Calculated properties

Crystal	Symmetry	Case	Functional	Remark	top zone-centre optical mode [cm-1]	observed
orthorhombic WMo<sub>2</sub>VSe<sub>8</sub>	No. 25	-	GFN1-xTB (tight binding)	doubtful: it relaxed to a cell whose proportions differ from the given one's by over 8%; without LO-TO splitting	292	-
trigonal InSbCl<sub>3</sub>I<sub>3</sub>	No. 143	-	MACE-MPA-0+D3(BJ) (machine-learned potential)	without LO-TO splitting	245	-
spinel-type HgAl<sub>2</sub>Se<sub>4</sub>	-	-	PBE	without LO-TO splitting	356	-
rhombohedral BaY<sub>2</sub>HfO<sub>6</sub>	No. 155	-	MACE-MPA-0 (machine-learned potential)	without LO-TO splitting	652	-
orthorhombic NaAgH<sub>2</sub>O<sub>2</sub>	No. 28	-	PBEsol	without LO-TO splitting	3511	-
WC-type WN	-	-	PBE	without LO-TO splitting	465	-
hexagonal Ge<sub>3</sub>Si	No. 187	+1.5% uniaxial strain along [0001]	r2SCAN	without LO-TO splitting	397	-
orthorhombic Cd<sub>2</sub>ZnTe<sub>3</sub>	No. 44	-	PBE	without LO-TO splitting	196	-
trigonal SnGe<sub>3</sub>	No. 164	-	LDA	without LO-TO splitting	279	-
HgMgHF3	Cmcm, orthorhombic	-	SevenNet-0 (machine-learned potential)	without LO-TO splitting	2277	-
1T-NbSe<sub>2</sub>	-	-3% biaxial strain in the (0001) plane, other dimensions held	PBE+D3(BJ)	without LO-TO splitting	323	-
wurtzite InN	P63mc	-	r2SCAN	without LO-TO splitting	571	InN (F-43m): highest zone-centre phonon = 457 cm⁻¹ (film, Raman scattering)
rhombohedral Al<sub>2</sub>AsSb	No. 160	-	PBE+D3(BJ)	without LO-TO splitting	362	-
cubic Co<sub>3</sub>Fe	No. 221	on the lattice of Pt3Fe	SevenNet-l3i5 (machine-learned potential)	without LO-TO splitting	100	-
monoclinic WVO<sub>4</sub>	No. 14	spins ferromagnetic	vdW-DF-cx	doubtful; without LO-TO splitting	752	-
rhombohedral NiCu<sub>4</sub>Al<sub>2</sub>	No. 160	-	PET-OMat-S (machine-learned potential)	without LO-TO splitting	339	-